AcPtH2 (R-3m)
functional: r²SCAN
cell volume per atom: 17.2 Å^3/atom

Y₂CaTe₃ (C2/m, no. 12)
functional: r2SCAN+rVV10
cell volume per atom: 29.6 Å^3/atom

Ti₃Nd₂Li₂O₁₀ (P2₁/c, no. 14)
functional: r²SCAN
cell volume per atom: 11.3 Å^3/atom

SrS₂ (I4/mcm, no. 140)
functional: HSE06+D3
cell volume per atom: 22.8 Å^3/atom

Y5Ir3 (P63/mcm)
functional: r²SCAN
cell volume per atom: 23.4 Å^3/atom

HAsO₂ (P2₁, no. 4)
functional: r2SCAN+D4
cell volume per atom: 12.3 Å^3/atom

BaYZn3GaO7 (P63mc)
functional: r2SCAN+rVV10
cell volume per atom: 13.6 Å^3/atom

CdCa₂Li₆O₆ (R-3, no. 148)
functional: r²SCAN
cell volume per atom: 10.3 Å^3/atom

TlNa₃GeO₄ (P2₁2₁2₁, no. 19)
functional: LDA
cell volume per atom: 16.2 Å^3/atom

Li₂Si₇O₁₅ (Aem2, no. 39)
functional: r2SCAN+rVV10
cell volume per atom: 13.2 Å^3/atom

HgCsP (Cmcm, no. 63)
functional: r2SCAN+rVV10
cell volume per atom: 36.0 Å^3/atom

CrInCu₂S₄ (Pm, no. 6)
functional: r²SCAN
cell volume per atom: 17.8 Å^3/atom

CuZn2InSe4 (I-4)
functional: r²SCAN
cell volume per atom: 23.6 Å^3/atom

ZrI₂ (Pnma, no. 62)
functional: vdW-DF3-opt2
cell volume per atom: 31.6 Å^3/atom
measured: ZrI2 (P21/m): volume = 31.61 Å³/atom (diffraction)

AgNa₂As (Cmcm, no. 63)
functional: r²SCAN
cell volume per atom: 22.7 Å^3/atom
measured: AgNa2As (C2221): volume = 22.60 Å³/atom (diffraction)

Cu₄Sr₃P₄F₂ (I4/mmm, no. 139)
functional: r²SCAN
cell volume per atom: 16.9 Å^3/atom

Si₃B₂O₉ (C2, no. 5)
functional: r2SCAN+rVV10
cell volume per atom: 11.5 Å^3/atom

TlKBr₂ (P4/mmm, no. 123)
functional: LDA
cell volume per atom: 28.1 Å^3/atom

Ga₂GeS₅ (C2, no. 5)
functional: r²SCAN
cell volume per atom: 22.6 Å^3/atom

KPdTlAs2 (Cmcm)
functional: r2SCAN+rVV10
cell volume per atom: 26.4 Å^3/atom

Tc₃HfB (Pm-3m, no. 221)
functional: r²SCAN
cell volume per atom: 14.5 Å^3/atom

PtLi₂H₂ (I4/mmm, no. 139)
functional: r²SCAN
cell volume per atom: 9.9 Å^3/atom

rhombohedral LaOF
functional: r²SCAN
cell volume per atom: 15.9 Å^3/atom
measured: volume = 15.96 Å³/atom (diffraction)

PbCaO₃ (Ima2, no. 46)
functional: r²SCAN
cell volume per atom: 13.9 Å^3/atom